Calculated properties

tetragonal B4DyNi4 (P4_2/n) by PBE -> theoretical density 7.70 g/cm^3, decomposition energy ΔEd (compound minus competing phases) 64 meV per atom, DOS at EF 0.46 per eV per atom
tetragonal BKLi2P2 (I4/mmm) by PBE -> heat of formation -0.49 eV atom⁻¹
orthorhombic F8Fe3 (Amm2) by r2SCAN+U -> atomic volume 14.2 Å^3/atom
orthorhombic Mo8PtTi (Pmma) by PBE -> atomic volume 15.8 Å^3/atom
BiUTe (I4/mmm) by PBEsol -> energy to promote an f electron to empty band states (Hubbard-I limit) 1.1 eV
CrVO4-type InO4P (Cmcm) by HSE06 -> computed Eg (direct) 4.83 eV
orthorhombic Fe2O3 (I2_12_12_1) by r2SCAN+U -> atomic volume 11.0 Å^3/atom [experiment: Fe2O3 (R-3c): volume 10.04 Å³/atom (diffraction)]
NiAs-type NiTe (P63/mmc) by PBE -> theoretical density 8.32 g/cm^3, decomposition energy ΔEd (compound minus competing phases) 13 meV per atom, cohesive energy Ec 3.76 eV atom⁻¹, DOS at EF 0.68 per eV per atom [experiment: density 8.08 g/cm³ (NiAs type, powder, pycnometry), cohesive energy 660 kJ/mol, or 3.42 eV per atom (heats of formation)]
rhombohedral B6BaNi12 (R-3m) by PBEsol+DMFT at 600 K with a fixed double counting -> magnetic-ion contribution to the states at the poorer edge of the DMFT gap (0 if there is no gap or a wide band sets it) 0.0 %
tetragonal Os3SiV2 (I4/mmm) by r2SCAN -> net magnetization 0.00 μB/atom
orthorhombic Br2Sn (Pnnm) by r2SCAN+rVV10 -> heat of formation -0.78 eV atom⁻¹ [experiment: Br2Sn (Pnma): formation enthalpy -63.6 kcal/mol (single crystal, 298 K)]
α-Cr2O3 by r2SCAN+U -> largest local moment 2.40 μB, magnetic polarization J 0.00 T, lowest energy among non-FM spin configurations, referenced to FM -46.1 meV per magnetic atom [experiment: ordered moment 2.76 μB (corundum, for Cr)]
CrVO4-type O4PTi by r2SCAN -> atomic volume 11.2 Å^3/atom [experiment: volume 11.09 Å³/atom (diffraction)]
rhombohedral Cd2RbSb3Zn2 (R-3m) by HSE06 -> computed Eg (direct) 0.73 eV
K3Sb7 (P63mc) by HSE06 -> computed Eg (direct) 1.84 eV
monoclinic LiO4ScTi (Cm) by r2SCANh -> computed band-gap energy 3.78 eV
MgTlBi (Cmcm) by r2SCAN+rVV10 -> net magnetization 0.00 μB/atom
rhombohedral CoCrF6Na (R3) by PBE -> net magnetization 0.00 μB/atom
monoclinic ordered Na0.8Li2.2NbO4 (P2/c) by HSE06 -> atomic volume 10.0 Å^3/atom
monoclinic ordered Na0.5Li0.5ReO4 (C2) by r2SCAN -> heat of formation -1.96 eV atom⁻¹
rhombohedral As2HeK4Zn (R-3m) by r2SCAN -> atomic volume 32.0 Å^3/atom
trigonal Na3SbTe3 (P31m) by r2SCAN+rVV10 -> theoretical density 4.11 g/cm^3, decomposition energy ΔEd (compound minus competing phases) 138 meV per atom, cohesive energy Ec 2.60 eV atom⁻¹
wurtzite MgTe (P6_3mc) by r2SCANh -> net magnetization 0.00 μB/atom
monoclinic AsCd3I3 (Cm) by HSE06 -> computed band-gap energy 1.71 eV
tetragonal GeMnSr (P4/nmm), transition: Néel by r2SCAN fit to orders -> T_N^MF (total-energy mapping) 984 K, Curie–Weiss temperature ΘCW from exchange parameters fitted to magnetic orderings -1277 K, spin-wave bandwidth from exchange constants fitted to magnetic orderings 111 meV, magnon velocity from energy mapping 20.2 km s⁻¹
B2CaO4(II) by HSE06 -> net magnetization 0.00 μB/atom
rhombohedral Au6Sr2Zn3 (R-3c) by r2SCAN -> heat of formation -0.59 eV atom⁻¹
ThFe2P2 (I4/mmm) by r2SCAN -> largest local moment 0.90 μB, magnetic polarization J 0.00 T, absolute value of the spin polarization at EF 0.0 %, lowest energy among non-FM spin configurations, referenced to FM -154 meV per magnetic atom
triclinic H5I3NP (P-1) by r2SCAN -> heat of formation -0.31 eV atom⁻¹
orthorhombic SeSn (Pnma) by r2SCAN -> ion-clamped dielectric constant (r²SCAN) 15.09 [experiment: electronic permittivity 18 (single crystal, along b, 295 K, far-infrared reflectance)]
tetragonal NSTa (P4/nmm) by r2SCAN -> theoretical density 9.81 g/cm^3, cohesive energy Ec 6.26 eV atom⁻¹
triclinic C3HS2Cl3 (P-1) by r2SCAN+D4 -> heat of formation -0.07 eV atom⁻¹